Calculated properties

| formula | symmetry | case | functional | remark | result | lab value |
|---|---|---|---|---|---|---|
| CsCl-type TlI(110) surface | Pm3̄m | d_slab = 5.9 Å | LDA | doubtful: it includes the strain energy of another functional's geometry | specific surface energy 0.16 J/m2 | - |
| Ru | Fm-3m | (001) surface, 13.1 Å film | LDA | - | specific surface energy 3.63 J/m2 | - |
| HfZr₂CN₂ | P3m1 | v_N[0] defect (next to 6 Zr), 24-site supercell | r²SCAN | - | mean outward NN displacement Δr around the defect 0.048 Å; maximum host-atom displacement Δr_max 0.048 Å | - |
| Cd₂ZnTe₃(100) surface | I4̄m2 | d_slab = 9.1 Å | HSE06@PBE | - | E_vac − E_CBM 3.61 eV | - |
| MnP-type PdGe(010) surface | - | d_slab = 7.1 Å | PBEsol | - | specific surface energy 1.38 J/m2 | - |
| orthorhombic TaReS2Te2 | Imm2 | neutral S-on-Re antisite, 24-atom cell, from the pure elements | PET-OMAD-S (machine-learned potential) | - | defect formation enthalpy ΔHf 2.23 eV | - |
| SnGe₂SeTe₂(112̄0) surface | P3m1 | d_slab = 8.5 Å | PBEsol | doubtful: it includes the strain energy of another functional's geometry | specific surface energy 0.37 J/m2 | - |
| Ga₂Te₅(100) surface | I4/m | d_slab = 3.9 Å | PBEsol | - | workfunction 5.52 eV | - |
| ScAl₃C₃ | P6₃/mmc | v_C[0] defect (3-fold site), 56-atom supercell, referenced to the pure elements | MACE-MPA-0 (machine-learned potential) | - | defect formation enthalpy ΔHf 0.95 eV | - |
| La₂LuAlO₆ | C2/m | - | mBJ | - | reciprocal of the direction-averaged inverse hole effective mass 1.711 m₀ | - |
| WMoSe3Te | P3m1 | neutral Te-on-Se antisite (site 2 of 3), 24-atom cell | HSE06@PBE | - | computed widest DOS gap near the Fermi level EF 1.002 eV; computed E_gap (HOMO-LUMO) 1.002 eV | - |
| Ge₄Se₃S | - | Sb_S defect in a sheet, 1/4 substitution | PBE | - | energy of substitution 1.63 eV | - |
| TiPt3Si4 | Pm | - | r2SCAN+SOC | - | near-Fermi-level density of states (DOS, window half-width ≈ 0.4 eV) 0.444 states/eV per atom | - |
| alpha-quartz GeO2 | P3121 | (0001) surface, 5.6 Å film | rigid-ion Morse (force field) | - | specific surface energy 2.29 J/m2 | - |
| Nb₂WMo₂(0001) surface | R3̄m | d_slab = 13.8 Å | PBE | - | workfunction 3.44 eV | - |
| WMoS2Se2 | Pm | sheet, 1 layer | r2SCAN+D3(BJ) | - | E_vac − E_VBM 5.67 eV | - |
| Hf₂Sn₂SeS₃Te₄ | - | two-dimensional crystal | PBE | - | ΔEf -0.62 eV per atom | - |
| BiSb₃Se₂Te₄ | Cm | two-dimensional crystal, 2-layer | PBEsol+D3(BJ) | - | computed Eg 0.42 eV | - |
| Si₃GeN₄O₂ | P1 | - | PBEsol | - | ρ 3.281 g/cm³; ⟨dNN⟩ 1.683 Å; lattice constant a 4.926 Å; lattice constant b 5.299 Å; lattice parameter c 5.311 Å; mean Si–neighbor distance (4 nearest neighbors) 1.707 Å | - |
| YPtCu4 | F-43m | neutral Y vacancy, 24-atom cell, from the pure elements | PBEsol | doubtful: it includes the strain energy of another functional's geometry | defect formation enthalpy ΔHf 4.31 eV | - |
| Sn3SSe5 | - | P substituting for Se (site 4 of 5) in a sheet, 1 in 15 | r²SCAN | - | energy of substitution 2.20 eV | - |
| α-LiBO₂(010) surface | - | d_slab = 10.9 Å | r²SCAN | - | computed Eg 6.02 eV | bulk LiBO2 (P21/c): optical gap 7.56 eV (vacuum-UV transmission cutoff) |
| Bi₃YLu₂O₉ | P31m | - | SevenNet-0 (machine-learned potential) | - | K0 130 GPa | - |
| MgO | - | Hᵢ[0] defect, 32-site supercell | PBE | - | total spin magnetic moment of the cell 1 μB; highest spin magnetic moment among all atomic sites 0.271 μB | - |